{"formula": "kagome LuMn6Sn6", "sg": "P6/mmm, hexagonal", "case": "(0001)-layered antiferromagnetic order", "experimental value": "LuMn6Sn6 (P6/mmm): ordered moment = 2.15 μB (for Mn, roughly, at 2 K, by neutron diffraction)", "xc": "DFT (PBE)", "DOS within ~0.4 eV of EF [states/eV per atom]": 0.704, "highest spin magnetic moment among all atomic sites [Bohr magnetons]": 2.483, "energy relative to the FM-initialized state [meV per Mn atom]": 31.79}